Calculated properties

According to HSE06@PBE, a zinc-blende aluminum antimonide(110) slab (t_film = 13.2 Å) has a conduction band minimum below the vacuum level of 3.87 eV. Experiment gives it an electron affinity of 3.6 eV ((110) face, photoelectric threshold minus the band gap).
According to PBE+D3(BJ), a 2D form of Ge2RhVTe6 (R3, no. 146) (1-layer slab) has a formation energy from the elements of -0.05 eV per atom.
At the rVV10 level, a SnPbSSe(11-20) slab (R3m, no. 160) (t_film = 6.3 Å) (remark: doubtful: it includes the strain energy of another functional's geometry) shows a surface energy of 0.59 J m-2.
According to PBE, the neutral v_Se defect in a sheet of niobium diselenide (NbSe2) (36-atom simulation cell) has an E_vac − E_F of 5.39 eV.